When As2O2Sr2Zn3 (I4/mmm) is measured, a = 4.095 Å. As$_2$O$_2$Sr$_2$Zn$_3$ [I4/mmm] was studied in GGA-PBEsol, where its cell length a equals 4.061 angstrom, its unit cell dimension c equals 18.66 angstrom, its crystallographic density D$_x$ equals 5.972 g/cm^3 and its ⟨d$_{NN}$⟩ equals 2.381 angstrom.
Within DFT-LDA, CCrSiTi [R3m] is found to have a calculated bandgap energy of 0.00 eV.
Experiment gives unstrained TiO2 (anatase, I41/amd) a hole mass of 0.8 m_e (298 K). TiO2 [P6222] (+2% biaxial strain in the (10-10) plane) was studied in GLLB-SC (remark: doubtful), where its hole conductivity effective mass (directional harmonic mean) equals 1.997 m0.
K4HI3 [P4/mmm] was studied in GGA-PBEsol, where its single-crystal elastic constant C13 equals 3.59 GPa, its single-crystal elastic constant C33 equals 29.67 GPa and its single-crystal elastic constant C44 equals 3.84 GPa.